DFT results

According to DFT-PBEsol, silver tetrafluoroborate (No. 63) has a volume per atom of 13.5 Å³/atom. In experiments on AgBF4 (Pnma), the volume is 12.09 Å³/atom (diffraction). According to RPBE, Mg2STe (R3m) has an electron band mass of 0.24 m_e. According to SevenNet-l3i5 (machine-learned potential), ordered Mg0.4Hg0.6Se (No. 44) has a lowest zone-center optical phonon frequency (negative if imaginary) of 24.03 cm^-1. According to CHGNet 0.3.0 (machine-learned potential), ZnFeNiO4 (No. 74) (remark: without LO-TO splitting) has a highest-frequency Γ mode without LO–TO splitting of 508 cm^-1. At the DFT-PBE level, LaPb3 (No. 221) shows a K0 of 44 GPa. According to DFT-PBEsol, ordered K1.5Li0.5O (No. 224) (at p = 4 GPa) has a volume per atom of 17.2 Å³/atom. At the MACE-MPA-0 (machine-learned potential) level, TiSi2O6 (No. 5) shows a volume per atom of 15.2 Å³/atom. According to PET-OMat-S (machine-learned potential), FeCo9 (No. 38) (at p = 6 GPa) has a volume per atom of 9.8 Å³/atom. According to LAK, ordered Ti0.5Zr0.5N (No. 187) has a ΔEf of -1.68 eV per atom. According to PET-OMat-S (machine-learned potential), NaCl-type strontium telluride has a volume per atom of 38.0 Å³/atom. At the SevenNet-0 (machine-learned potential) level, In2GaAlS6 (No. 146) shows a K0 of 70 GPa. According to PBE0@PBE, ordered In0.75Ga0.25Se (No. 156) (+1% axial strain in the [1-100] direction) has a calculated minimum direct energy gap of 1.543 eV. At the MEAM (force field) level, CoFeNi6 (No. 225) shows a volume per atom of 11.1 Å³/atom. According to DFT-r2SCAN, ZrNb5N6 (No. 65) (at p = 12 GPa) has a first-shell N bond distance (max.) of 2.290 Å and a ΔV/V0 of -3.615 %. At the AM05 level, RhNi2Ag (P3m1) shows a calculated band-gap energy of 0.00 eV. At the DFT (LDA) level, Cu2AsCl (No. 187) (at p = 2 GPa) shows a calculated band-gap energy of 0.00 eV. According to DFT (LDA), pyrite-type nickel diarsenide has a calculated band-gap energy of 0.00 eV. Experiment gives NiAs2 (β, rammelsbergite, marcasite type, Pnnm) a band gap of 0.05 eV (ceramic, thermal gap, approximate, from data at 400-500 K, resistivity vs temperature). At the DFT-PBEsol level, CsTlTiF6 (P3m1) (-3% uniaxial strain along [11-20]) (remark: doubtful) shows a directionally averaged hole effective mass (harmonic mean) of 2.545 m_e. According to DFT-PBE, ordered Sn0.5Ge0.25Si0.25 (No. 25) (+1% isotropic strain within the (001) plane) has a lowest zone-center optical phonon frequency (negative if imaginary) of 59.37 cm^-1. At the revPBE level, Pb2HfTiO6 (No. 123) shows a calculated band-gap energy of 1.71 eV. At the DFT-r2SCAN level, α-quartz GeO2 (P3121) shows a volume per atom of 13.6 Å³/atom. Experiment gives it a volume of 13.54 Å³/atom (298 K, diffraction). At the revTPSS level, FeCo2Ni (No. 123) shows a calculated band-gap energy of 0.00 eV. According to rev-vdW-DF2, CdZnS2 (P-3m1) has a volume per atom of 22.3 Å³/atom. According to DFT-PBEsol, SnTiO3 (No. 38) (at p = 5 GPa) has a directionally averaged hole effective mass (harmonic mean) of 0.406 m_e.